Within PET-OMAD-S (machine-learned potential), InB3PBi3 [Pmm2, No. 25] (remark: without LO-TO splitting) is found to have a highest zone-center phonon of 685 cm-1. Within r2SCAN+D3(BJ), NbHf2Se2Te4 [P3m1, No. 156] (+3% biaxial strain in the (0001) plane) is found to have a density of states within about 0.2 eV of the Fermi level of 0.382 states/eV per atom, an energy relative to the unstrained cell of 15.10 meV/atom and a mean in-plane stress, positive in tension of 3.048 GPa. Lu3AlO [Pm-3m] was studied in MACE-MPA-0 (machine-learned potential), where its lowest optical phonon at the zone centre (negative if imaginary) equals 67.30 cm⁻¹. Within DFT-PBEsol, NiFe2B [I-4, No. 82] (-0.5% uniaxial strain along [001]) is found to have a density of states within about 0.4 eV of the Fermi level of 0.938 states/eV per atom, a spin polarisation near the Fermi level of -15.79 %, a largest spin moment on one atom of 1.854 μB, an energy relative to the unstrained cell of 0.234 meV/atom and a uniaxial stress, positive in tension of -1.818 GPa. Zr3NbSe5Te3 [P3m1, No. 156] was studied in HSE06+D3(BJ), where its density of states within about 0.4 eV of the Fermi level equals 0.266 states/eV per atom. Within r2SCAN-L, Hf6RhPb2 [P-62m] (-1% uniaxial strain along [0001]) is found to have a density of states within about 0.2 eV of the Fermi level of 0.737 states/eV per atom. CuLaGe [P-6m2, No. 187] (+0.75% biaxial strain in the (0001) plane) was studied in DFT-r2SCAN, where its lattice constant a equals 4.271 Å, its lattice constant c equals 4.232 Å, its density equals 6.834 g/cm³, its mean distance to the nearest neighbour equals 2.727 Å, its shortest distance from La to its first shell of neighbours equals 3.249 Å and its longest distance from La to its first shell of neighbours equals 3.249 Å. Within MACE-MPA-0+D3(BJ) (machine-learned potential), CaZnAsI [R-3m] is found to have a shear modulus (Hill average) of 16.18 GPa, a Young's modulus (Hill average) of 40.23 GPa, an elastic constant C11 of 66.42 GPa, an elastic constant C12 of 20.38 GPa, an elastic constant C13 of 9.31 GPa and an elastic constant C33 of 37.14 GPa. SnMg2S4 [Fd-3m, No. 227] was studied in DFT-PBEsol (remark: doubtful), where its hole mass (harmonic mean over directions) equals 0.285 m_e. HgPt2Ca2 [Immm, No. 71] was studied in DFT-PBEsol, where its bulk modulus equals 86 GPa. BaPbCoGe2 [I4mm] was studied in LDA (VWN), where its density of states within about 0.2 eV of the Fermi level equals 0.574 states/eV per atom. Within HSE06+D3(BJ), BiSb7O12 [P1] is found to have a computed band gap of 3.13 eV. Cd2HgS3 [Imm2] was studied in DFT-r2SCAN, where its volume equals 25.7 Å³/atom. C6H3Cl2NO2 [P21/m, No. 11] (at 2 GPa) was studied in SOGGA, where its computed smallest direct gap equals 2.147 eV. ZrTi2N [Cmmm] was studied in DFT-r2SCAN (remark: without LO-TO splitting), where its highest zone-center phonon equals 628 cm-1. Ga4SnS7 [Pc, No. 7] (+2% biaxial strain in the (001) plane) was studied in DFT-r2SCAN, where its hole mass (harmonic mean over directions) equals 1.721 m_e, its energy relative to the unstrained cell equals 4.287 meV/atom and its mean in-plane stress, positive in tension equals 1.585 GPa. Within DFT-PBEsol, Ga7P6Sb [Cm, No. 8] is found to have an electron effective mass of 0.28 m_e. Within TPSS, CuPtBa2Sb2 [P-6m2, No. 187] (remark: doubtful: it includes the strain energy of another functional's geometry) is found to have a formation energy of -0.82 eV/atom. In experiments on TeO2 (P212121), b = 4.881 Å (single crystal, 296 K, single-crystal X-ray diffraction, on the paper's own axes). In experiments on TeO2 (paratellurite, P41212), the density is 6 g/cm³ (293 K). Within DFT-HSE06, gamma-tellurium dioxide is found to have a lattice constant b of 4.937 Å, a lattice constant c of 8.904 Å, a density of 5.374 g/cm³, a mean distance to the nearest neighbour of 1.862 Å, a shortest distance from Te to its first shell of neighbours of 1.849 Å and a longest distance from Te to its first shell of neighbours of 2.149 Å. CoRu2Fe [P4/mmm] was studied in PET-OMat-S (machine-learned potential) (remark: without LO-TO splitting), where its highest zone-center phonon equals 263 cm-1. Within HSE06+BSE, strontium hexafluorozirconate [Fm-3m, No. 225] (on the lattice of SrTiF6) is found to have a binding energy of the lowest direct exciton of 3.775 eV, an energy of the lowest bright exciton of 6.380 eV and a refractive index at 589 nm with excitons of 1.463. C6H9N3S2 [P21] was studied in DD-RSH-CAM, where its computed smallest direct gap equals 4.208 eV. Cu4Ag3Rh [P2/m, No. 10] (+0.8% biaxial strain in the (001) plane) was studied in DFT-r2SCAN, where its longest distance from Ag to its first shell of neighbours equals 2.820 Å and its strain normal to the (001) plane equals -0.666 %. Within DFT-PBEsol, SiSn [I-4] (remark: doubtful) is found to have an electron effective mass of 0.26 m_e.